First-principles data

| compound | space group | lab value | functional | remark | bulk modulus K [GPa] |
|---|---|---|---|---|---|
| orthorhombic zinc selenide | Cmc2₁ | ZnSe (F-43m): bulk modulus = 64.9 GPa (polycrystal, ultrasonic pulse-echo overlap) | vdW-DF2 | - | 46 |
| monoclinic AgF₆FeK | C2 | - | DFT-PBEsol | - | 25 |
| hexagonal CoHf₆In₂ | P6̄2m | - | PET-OMat-S (machine-learned potential) | - | 103 |
| orthorhombic Br₃Cs₄H | Cmmm | - | SevenNet-0 (machine-learned potential) | doubtful: it relaxed to a cell whose proportions differ from the given one's by over 8% | 12 |
| Ba4SbBr5 | C2/m | - | DFT-PBEsol | - | 22 |
| Cs2NaMnH6 | P-3m1 | - | MACE-MPA-0 (machine-learned potential) | - | 22 |
| CaCu2In | Pmma | - | DFT-PBEsol | - | 67 |
| orthorhombic Ag₂SnTe₃ | Fdd2 | - | DFT-PBEsol | - | 44 |
| monoclinic Al₂GeLa₈ | C2/m | - | DFT-PBEsol | - | 42 |
| tetragonal BaCoMnP₂ | I4̄m2 | - | MACE-MPA-0 (machine-learned potential) | - | 83 |
| orthorhombic CdMgSe₃Zn | Imm2 | - | DFT-PBEsol | - | 54 |
| cubic Ca₃NZn | Pm3̄m | - | DFT-HSE06 | - | 49 |